crystal & symmetry & system & lab value & method & calculated energy gap [eV] \\
\hline
MgO$_{4}$Sn$_{3}$ & P4mm & - & - & SCAN & 1.32 \\
B2 CoFe & - & - & CoFe (phase not stated): band gap = 0 eV (metallic, no gap) & LAK & 0.00 \\
ordered MgSn$_{0.5}$Ge$_{0.5}$O$_{3}$ & R3 & - & - & GW (G₀W₀@PBE) & 5.38 \\
ZrTi4N5 & I4/m & - & - & rSCAN & 0.00 \\
nickel monoaluminide & P$\bar{6}$m2 & - & NiAl (CsCl structure, Pm-3m): band gap = 0 eV (metallic, no gap) & revPBE & 0.00 \\
Hf$_{4}$PtZn & C2/m & fixed Hf$_{4}$PtCd cell & - & PBEsol & 0.00 \\
GaK$_{3}$Te$_{3}$ & P2$_{1}$/c & - & - & HSE06 & 2.49 \\
As$_{2}$B$_{3}$GaN$_{2}$ & R3m & - & - & GFN1-xTB (tight binding) & 0.00 \\
LuO$_{3}$Y & P3m1 & uniaxially strained by +1.6% along [0001] & - & HSE06@PBE & 6.19 \\
wurtzite aluminium antimonide & P6$_{3}$mc & ε$_{biax}$ = +0.75% in the (0001) plane & unstrained AlSb (F-43m): band gap = 1.6 eV (300 K) & AM05 & 0.89 \\
tetragonal BaFe2As2 & I4/mmm & +1.2% biaxial strain in the (001) plane & unstrained BaFe2As2 (phase not stated): band gap = 0 eV (a metal, no gap) & r2SCAN & 0.00 \\
ZnSiN2 & P3m1 & +1.2% biaxial strain in the (0001) plane & - & GW (G₀W₀@PBE) & 1.60 \\
sulvanite (Cu$_{3}$S$_{4}$V) & - & - & band gap = 1.3 eV (infrared absorption edge) & WC & 1.05 \\
F$_{6}$MnPb & P4/mmm & - & - & LDA+U & 0.00 \\
ordered Mg$_{0.5}$Zn$_{0.5}$O & P3m1 & under 10 GPa pressure & Mg0.5Zn0.5O (alloy, P63mc): band gap = 4.5 eV (film) & PBE+D3 & 1.84 \\
Al$_2$RbCsCl$_6$ & #216 & - & - & HSE06@PBE & 2.86 \\
GeNiPdSi & Pm & uniaxially strained by -3% along [100] & - & r2SCAN & 0.00 \\
Mn3GaN & Pm-3m & spins ferromagnetic & - & PBE & 0.00 \\
InAlN2 & P3m1 & +1% uniaxial strain along [0001] & Al0.5In0.5N (alloy, wurtzite, P63mc): optical gap = 2.56 eV (film, sputtered on sapphire, degenerate n-type 10^20-10^21 cm-3, Burstein-Moss shifted) & HSE06@PBE & 1.82 \\
iron orthoniobate & Cmmm & - & FeNbO4 (phase not stated): optical gap = 2.05 eV (indirect, photoelectrolysis quantum efficiency) & PBEsol & 0.34 \\
ordered Ga$_{0.5}$Al$_{0.5}$N & P3m1 & - & - & LAK & 3.47 \\
CN$_{4}$Si$_{2}$ & Aea2 & ε$_{biax}$ = -1.2% in the (001) plane & - & GFN1-xTB (tight binding) & 3.90 \\
L12 Fe$_{3}$Ni & - & ε$_{biax}$ = -3.6% in the (111) plane & - & PBEsol & 0.00 \\
SiGe & Imm2 & - & Si0.5Ge0.5 (alloy, amorphous): optical gap = 1.45 eV (film, hydrogenated a-Si,Ge:H, about 50 at.% Ge, glow discharge, Tauc plot) & rSCAN & 0.64 \\